We ran GGA-PBEsol on In₃P₂As (space group Cc) (uniaxial [001] strain of -0.5%) and found that its atomic volume is 26 Å³ per atom. We ran PW91 on Ti₃Co₃GeSi₂ (space group P6̄) and found that its atomic volume is 13 Å³ per atom. When theta-tantalum nitride (space group P6̄m2) is calculated with revPBE, the atomic volume is 11 Å³ per atom. Measurements on it find a volume of 10.78 Å³/atom (diffraction). We ran LDA on ThGeO4 (space group I41/a) (+1.5% biaxial strain in the (001) plane) and found that its atomic volume is 13 Å³ per atom. Experiment gives unstrained ThGeO4 (I41/amd) a volume of 14.24 Å³/atom (diffraction). When B20 nickel monosilicide (under biaxial strain of +0.8% in the (001) plane) is calculated with PET-MAD-S 1.6 (machine-learned potential), the atomic volume is 11 Å³ per atom. As measured, unstrained NiSi (Pnma) has a volume of 12.10 Å³/atom (diffraction). We ran GGA-PBEsol on InGaP₂ (space group Cm) (at 0.5 GPa) and found that its atomic volume is 22 Å³ per atom. We ran GGA-PBE on Hf2Cd (space group I4/mmm) and found that its atomic volume is 22 Å³ per atom. When Sr2TiN2Br2 (space group I4/mmm) (at 5 GPa) is calculated with GGA-PBEsol, the atomic volume is 18 Å³ per atom. When InGa₂AlSe₆ (space group Cm) is calculated with PBE+D3, the atomic volume is 24 Å³ per atom. When LuAlN₂ (space group I4₁/amd) is calculated with GGA-PBE, the atomic volume is 11 Å³ per atom. We ran PET-OMat-S (machine-learned potential) on Sr₂HfNbO₆ (space group I4/m) and found that its atomic volume is 14 Å³ per atom. We ran PET-OMat-S (machine-learned potential) on WTiC₂ (space group P6̄m2) and found that its atomic volume is 12 Å³ per atom.